We ran PBE on a neutral Si antisite on the Ge site (Si_Ge) (next to 3 C and 1 Si) in Ge2SiC in P3m1 (periodic cell with 36 atoms) and found that its mean outward shift of the defect site's first shell of neighbours is -0.097 Å and its largest shift of a host atom is 0.106 Å.
When the (10-10) surface plane of 2H-silicon carbide in P63mc (hydrogen-terminated film, 10.7 Å thick) is calculated with rSCAN (remark: doubtful: it includes the strain energy of another functional's geometry), the surface energy relative to the bulk and H2 molecules is -0.040 J/m².
When Tc at the Re position (Tc_Re) in BaSrLiReO6 in F-43m (1 in every 4 substituted) is calculated with r2SCAN+rVV10, the theoretical widest gap near the Fermi level is 1.649 eV and the theoretical gap between filled and empty levels is 1.649 eV.
We ran WC on Nb2Cr2CN in P4mm and found that its density of states within about 0.4 eV of the Fermi level is 0.447 states/eV per atom.
When Nb (Im-3m) is measured, the mean surface energy is 2.1 J/m² (high temperature, near melting point). When the (1 1 0) surface plane of niobium (thickness t = 4.7 Å) is calculated with PBEsol (remark: doubtful: it includes the strain energy of another functional's geometry), the surface energy is 2.32 J/m2.
We ran PBE on a (001) slab of AuSn4 (~10 Å thick, outermost Sn replaced by Bi) and found that its mean distance to the nearest neighbour is 2.851 Å, its height between the outermost atoms is 8.733 Å and its distance from a replaced site to the nearest atom of the rest of the film is 2.838 Å.
When Al substituting for Nb in NbC in F-43m (1 in 16) is calculated with PET-OMAD-S (machine-learned potential), the substitution energy is 0.70 eV.
When a two-dimensional (2D) nanosheet of BiSbTe3 in P21/m (2L) is calculated with PBEsol+D3, the mean electron effective mass is 0.08 m_e.
We ran r2SCAN on the (11-20) surface plane of NaBiTe2 in R-3m (thickness t = 9.0 Å) and found that its ionization energy is 5.09 eV.
When SnSi5 in Imm2 is calculated with HSE06@PBE, the theoretical smallest direct gap is 1.132 eV.
When Ir (Fm-3m) is measured, the shear modulus is 220 GPa (298 K), the Young's modulus is 538 GPa (293 K), the C11 is 580 GPa (single crystal, 300 K), the C12 is 242 GPa (single crystal, 300 K) and the C44 is 256 GPa (single crystal, 300 K). We ran PBEsol on iridium and found that its density of states within about 0.4 eV of the Fermi level is 0.942 states/eV per atom, its shear modulus (Hill average) is 243.4 GPa, its Young's modulus (Hill average) is 604.8 GPa, its elastic constant C11 is 651.8 GPa, its elastic constant C12 is 260.9 GPa and its elastic constant C44 is 281.9 GPa.
When Bi (phase not stated) is measured, the mean surface energy is 0.521 J/m² (512 K, in vacuum or argon). When the (11-20) surface plane of rhombohedral bismuth (thickness t = 9.2 Å) is calculated with LDA (remark: doubtful: it includes the strain energy of another functional's geometry), the surface energy is 0.48 J/m2.
We ran PBE on the (1 1 0) surface plane of half-Heusler MgCuSn (thickness t = 6.6 Å) and found that its work function is 4.15 eV.
When the (1 1 0) surface plane of bcc tantalum (thickness t = 4.6 Å) is calculated with r2SCAN, the density of states within about 0.2 eV of the Fermi level is 1.423 states/eV per atom.
We ran PBE on the (10-10) surface plane of ScAl3O6 in P-3m1 (thickness t = 5.4 Å) and found that its electron affinity is 3.35 eV.
We ran r2SCAN on the (110) surface of BaThTe4 in C2/m (11.4 Å film) and found that its ionization energy is 5.08 eV.
When a neutral Zr vacancy in monoclinic ZrO2 in P21/c (24-atom cell) is calculated with PBE (remark: doubtful: the moment doesn't fit the electron count, so bands are partly filled on this k-mesh), the net spin moment of the cell is 2.3 μB and the largest spin moment on one atom is 0.706 μB.
We ran PET-OMat-S (machine-learned potential) on Li2MgBi in P4/mmm and found that its elastic constant C44 is 21.15 GPa, its Poisson's ratio (Hill average) is 0.195, its longitudinal speed of sound in a polycrystal is 3.599 km/s, its transverse speed of sound in a polycrystal is 2.216 km/s and its elastic Debye temperature is 262.9 K.
When Hf2ZrSnTi4O16 in C2 is calculated with SevenNet-0+D3(BJ) (machine-learned potential) (remark: doubtful: it relaxed to a cell whose proportions differ from the given one's by over 8%), the formation energy is -3.10 eV/atom.
When ScInAlGaO6 in R3 is calculated with PBE, the theoretical band gap is 3.24 eV.
When the (1 0 0) surface plane of orthorhombic zinc germanium nitride (thickness t = 13.6 Å) is calculated with LDA, the ionization energy is 5.60 eV.
We ran PBE on the (1 1 0) surface plane of ScCoTe in F-43m (thickness t = 8.6 Å) and found that its electron affinity is 3.40 eV.
When Cl at the O position (Cl_O) (site 3 of 3) in KLaTi2O6 in Amm2 (1 in every 18 substituted) is calculated with PBE (remark: doubtful: the moment doesn't fit the electron count, so bands are partly filled on this k-mesh), the net spin moment of the cell is 0.750 μB and the largest spin moment on one atom is 0.170 μB.
We ran PBEsol on the (1 1 0) surface plane of Mn2Fe2Co in C2/m (thickness t = 11.1 Å) and found that its mean distance to the nearest neighbour is 2.359 Å, its distance between the film's outermost nuclei is 10.07 Å and its shortest distance between two atoms is 2.293 Å.
We ran PBE+D3(BJ) on a two-dimensional (2D) nanosheet of NbWS4 in Cm (2L) and found that its density of states within about 0.2 eV of the Fermi level is 0.458 states/eV per atom.
When the (1 1 0) surface plane of Co2Ag in I4/mmm (thickness t = 3.8 Å) is calculated with PBEsol, the density of states within about 0.2 eV of the Fermi level is 1.229 states/eV per atom, the spin polarisation near the Fermi level is -79.46 % and the largest spin moment on one atom is 1.866 μB.
When the (11-20) surface of Pb5S4Se in R-3m (4.2 Å film) is calculated with PBE, the theoretical smallest direct gap is 1.745 eV.
When the (110) surface of AlB2P3 in Cmc21 (15.5 Å film) is calculated with LDA, the electron affinity is 4.34 eV.
We ran BLYP on a (111) film of Au (about 12 Å thick, with Ag for the outermost Au) and found that its density of states within about 0.2 eV of the Fermi level is 0.303 states/eV per atom.
We ran vdW-DF2 on the (001) surface of TiTa2Si6 in C222 (13.1 Å film) and found that its work function is 4.04 eV.
We ran LDA on Sb at the Ge position (Sb_Ge) (6-fold site) in Ge3Si3N8 in R-3m (1 in every 6 substituted) and found that its theoretical widest gap near the Fermi level is 1.942 eV and its theoretical gap between filled and empty levels is 0.000 eV.
We ran PBEsol on Y3Ga2InN6 in Cm and found that its volume is 12.5 Å³/atom.